{"compound": "Ag₂VPO₆", "space_group": "C2/m", "system": "+2% (100) biaxial strain, out-of-plane dimension fixed", "method": "hybrid DFT (HSE06)", "theoretical energy band gap [eV]": 3.40}
{"compound": "Rb₃K₂LiSb₂", "space_group": "R3̄m", "method": "DD-RSH-CAM+SOC", "theoretical energy band gap [eV]": 1.34}
{"compound": "Zn₂Ge₂AsP₂Sb", "space_group": "P1", "method": "DFT (r2SCAN)", "theoretical energy band gap [eV]": 0.80}
{"compound": "BaIn6Pb2", "space_group": "P4/mmm", "method": "hybrid DFT (HSE06)", "theoretical energy band gap [eV]": 0.00}
{"compound": "SrTi₃O₇", "space_group": "P2₁/m", "system": "uniaxial strain ε = -2% along [100]", "method": "r2SCANh", "theoretical energy band gap [eV]": 3.70}
{"compound": "CsKCa2Bi2", "space_group": "P4mm", "method": "WC", "theoretical energy band gap [eV]": 0.88}
{"compound": "CuGe2SSe2", "space_group": "Imm2", "method": "optB88-vdW", "theoretical energy band gap [eV]": 0.00}
{"compound": "Al₄SiC₄", "space_group": "P6₃mc", "system": "(0001)-plane biaxial strain: -2%", "method": "DFT (r2SCAN)", "theoretical energy band gap [eV]": 1.40, "expt.": "unstrained Al4SiC4 (hexagonal wurtzite-type Al4SiC4, P63mc): band gap = 2.5 eV (phase modulated spectroscopic ellipsometry)"}
{"compound": "Ca₆AlSnO₂", "space_group": "Fm3̄m", "system": "(001)-plane biaxial strain: +3%", "method": "SOGGA", "theoretical energy band gap [eV]": 0.00}
{"compound": "Au₅In₄Bi", "space_group": "P3m1", "method": "LDA+SOC", "theoretical energy band gap [eV]": 0.00}
{"compound": "wurtzite InN", "system": "+2.25% (0001) biaxial strain, out-of-plane dimension fixed", "method": "DFT (r2SCAN)", "remark": "doubtful: the gap is so narrow that the bands may be crossed or inverted", "theoretical energy band gap [eV]": 0.02, "expt.": "unstrained InN (P63mc): band gap = 0.69 eV"}
{"compound": "1T-PdSe₂", "system": "uniaxial strain ε = +1.2% along [0001]", "method": "HSE12s", "theoretical energy band gap [eV]": 0.00, "expt.": "unstrained PdSe2 (Pbca): band gap = 0.4 eV (powder, resistivity)"}